First-principles data

orthorhombic CdV3ScO8 in Cmc21; r²SCAN; net magnetic moment μ: 0.0 μB per atom
NaFeTiF6 in P321; r²SCAN; net magnetic moment μ: 0.3 μB per atom
Mn2S2Se, free-standing 2D crystal; PBEsol (remark: doubtful); net magnetic moment μ: 1.6 μB per atom
cubic AlMn3C in Pm-3m, at 10 GPa; r²SCAN; net magnetic moment μ: 1.7 μB per atom; vs experimental value: AlMn3C (cubic perovskite, Pm-3m) at ambient pressure: saturation moment per atom 0.75 μB
BaCaMn2O6 in P4/mmm; HSE06 (remark: not the ground state); net magnetic moment μ: 0.6 μB per atom
orthorhombic CuNi3Co4 in Pmmm; optB86b-vdW; net magnetic moment μ: 1.0 μB per atom
CsMn2P2 in I4/mmm, +1.6% biaxial strain in the (001) plane, other dimensions held; PW91; net magnetic moment μ: 0.7 μB per atom
orthorhombic Co3Rh in Cmmm, +1.6% (010) biaxial strain; PBEsol; net magnetic moment μ: 1.4 μB per atom
1T-VTe2; LDA (VWN); net magnetic moment μ: 0.0 μB per atom
BaMnPAs in I4/mmm; PBEsol; net magnetic moment μ: 0.0 μB per atom
Sr2CaCr6O12 in P-6; r²SCAN; net magnetic moment μ: 0.9 μB per atom
fcc Ni, uniaxial strain ∥ [001]: +1.6%; SCAN; net magnetic moment μ: 0.7 μB per atom; vs experimental value: unstrained Ni (Fm-3m): saturation moment per atom 0.606 μB (extrapolated to 0 K)
cubic AlMo4Se8 in F-43m; PBE; net magnetic moment μ: 0.1 μB per atom
hexagonal SnFe2Si in P-6m2, at 9 GPa; r²SCAN; net magnetic moment μ: 0.9 μB per atom
monoclinic Ni2PtCo in P2/m; LDA (VWN); net magnetic moment μ: 0.8 μB per atom
orthorhombic FeCo in Cmmm; optB88-vdW; net magnetic moment μ: 2.1 μB per atom; vs experimental value: FeCo (CuZn type, Pm-3m): saturation moment per atom 2.35 μB (0 K, ordered state)
tetragonal CuSr2TeO6 in I4/m, +2.4% (001) biaxial strain, out-of-plane dimension fixed; PBEsol; net magnetic moment μ: 0.1 μB per atom
SrMnSi2 in I4/mmm, at 2 GPa; SCAN; net magnetic moment μ: 0.6 μB per atom
BaYMn2O5 in P4/mmm, spins ferromagnetic; LDA; net magnetic moment μ: 0.8 μB per atom; vs experimental value: BaYMn2O5 (P4/nmm): saturation moment per atom 0.1056 μB (powder, magnetization)
monoclinic Sn2Mn3V3 in Pm; PBE (remark: doubtful); net magnetic moment μ: 0.5 μB per atom
orthorhombic VMnO3F in Cmcm; r²SCAN; net magnetic moment μ: 0.8 μB per atom
monoclinic Ir3Fe9B4 in Pm; PBE; net magnetic moment μ: 1.3 μB per atom
ScCoO3 in P4mm, at 3 GPa; PW91; net magnetic moment μ: 0.4 μB per atom
rhombohedral AlFeBi2O6 in R3, uniaxial strain ∥ [0001]: +2%; LDA+U; net magnetic moment μ: 0.5 μB per atom